Simulation summary

DFT (r2SCAN) predicts that MnCr2O6 (manganese chromium oxide) (Pnnm) has a magnetic moment per atom of 0.1 μB/atom.
DFT (r2SCAN) gives intermetallic NaSn (I4_1/amd) a cell volume per atom of 26 A^3/atom. As measured, NaSn (I41/acd) has a volume of 29.73 Å³/atom (diffraction).
DFT (PBE) gives Pr2Cr2Si4C (Cmmm) an E_form of -0.5 eV/atom.
DFT (r2SCAN) predicts that Y3Mn2Si3 (Cmcm) has a cell volume per atom of 20 A^3/atom.
DFT (PBE) predicts that Ni6PdPt (P4/mmm) has a D_calc of 11.15 g/cm3, a decomposition energy ΔEd (compound minus competing phases) of 13 meV/atom, a cohesive energy of 4.75 eV/atom and a density of states at the Fermi level of 1.64 per eV per atom.
DFT (r2SCAN) predicts that V6Ge2B (P-62m) has a cell volume per atom of 13 A^3/atom.
DFT (r2SCAN) gives intermetallic LuScFe4 (F-43m) a D_calc of 8.11 g/cm3, a decomposition energy ΔEd (compound minus competing phases) of 6 meV/atom, a cohesive energy of 4.61 eV/atom and a density of states at the Fermi level of 0.87 per eV per atom.
DFT (PBE) predicts that NiHfB2O6 (R-3) has a cell volume per atom of 10 A^3/atom.
r2SCAN+rVV10 predicts that Cs2VTe3 (C2/m) has a transport spin polarization for the optimal current direction of 0.0 %, a maximum altermagnetic splitting ΔE_max of 0.00 eV and an average altermagnetic (AM) splitting of opposite-spin bands of 0.000 eV.
hybrid DFT (HSE06) predicts that B2SeS2 (Cm) has a theoretical Eg (direct) of 3.20 eV.
hybrid DFT (HSE06) predicts that LiF (Immm) has a theoretical Eg of 8.6 eV. In experiments on LiF (Fm-3m), the band gap is 14.2 eV.
r2SCAN+U predicts that Ca2V3O8 (calcium vanadium oxide) (C2/m) (remark: the magnetic order is undecided) has a site magnetic moment (max.) of 0.81 Bohr magnetons, a μ0M of 0.22 T and an energetic preference for ferromagnetism over the lowest-lying alternative ordering of 0.0 meV per magnetic atom.
DFT (r2SCAN) predicts that 1T-TiS2 (P-3m1) has an optical dielectric constant calculated with r2SCAN of 16.10. When TiS2 (P-3m1) is measured, the electronic permittivity is 13.7 (in the basal plane, infrared reflectivity).
DFT (r2SCAN) gives Sc4AsP2 (I-42d) a magnetic moment per atom of 0.0 μB/atom.
DFT (PBE) gives copper(II) chromate (Cmcm) a cell volume per atom of 12 A^3/atom.
DFT (r2SCAN) predicts that vanadium dioxide (P2_1/c) has a site magnetic moment (max.) of 0.80 Bohr magnetons, a μ0M of 0.35 T and an energetic preference for ferromagnetism over the lowest-lying alternative ordering of 17 meV per magnetic atom.
r2SCAN+U gives NaCa3MnO5 (C2/m) a site magnetic moment (max.) of 3.32 Bohr magnetons, a μ0M of 0.00 T and an energetic preference for ferromagnetism over the lowest-lying alternative ordering of -10 meV per magnetic atom.
DFT (r2SCAN) predicts that Cs2O7Cl (Imm2) has a theoretical Eg of 1.7 eV.
r2SCAN+rVV10 predicts that HgHfN2 (R-3m) has a magnetic moment per atom of 0.0 μB/atom.
r2SCAN+rVV10 gives Mn2CsAsS (P4/mmm) a D_calc of 4.69 g/cm3, a decomposition energy ΔEd (compound minus competing phases) of 12 meV/atom and a cohesive energy of 3.74 eV/atom.
DFT (r2SCAN) gives PaBeGe (protactinium beryllium germanide) (P4/nmm) (remark: the magnetic order is undecided) a site magnetic moment (max.) of 0.46 Bohr magnetons, a μ0M of 0.00 T, a spin polarization ratio at the Fermi energy (absolute value) of 0.0 % and an energetic preference for ferromagnetism over the lowest-lying alternative ordering of -3 meV per magnetic atom.
DD-RSH-CAM with spin-orbit coupling gives BaLi2GeSe4 (I-42m) a theoretical Eg of 2.9 eV. As measured, BaLi2GeSe4 (I-42m) has a band gap of 2.4 eV (powder).
r2SCAN+U predicts that CsMnVO4 (cesium manganese vanadium oxide) (P1) has a D_calc of 3.44 g/cm3 and a decomposition energy ΔEd (compound minus competing phases) of 38 meV/atom.
DFT (r2SCAN) predicts that intermetallic Co4Zn (P4_12_12) has a magnetic moment per atom of 1.4 μB/atom.